{"formula": "tetragonal Tl₅Se₂Cl", "sg": "I4/mcm", "xc": "r2SCAN+rVV10", "net spin moment [Bohr magnetons per atom]": 0.0}
{"formula": "γ-lithium iron(III) oxide", "xc": "PBE", "atomic volume [A^3/atom]": 9}
{"formula": "monoclinic lithium cobalt iron sulfide (LiCo₂FeS₄)", "sg": "Pc", "xc": "r2SCAN", "net spin moment [Bohr magnetons per atom]": 0.1}
{"formula": "tetragonal KBiS₂ (potassium bismuth sulfide)", "sg": "I4₁/amd", "xc": "HSE06+D3", "calculated band-gap energy [eV]": 1.4, "measured": "KBiS2 (R-3m): optical gap 1.55 eV (at room temperature, by diffuse reflectance, on a powder)"}